Simulation summary

Formula	Symmetry	Method	Formation energy [eV per atom]	measured
Fe3Al	Fm-3m, no. 225	DFT-PBE	-0.20	formation enthalpy -78 kJ/mol (assessed experimental data)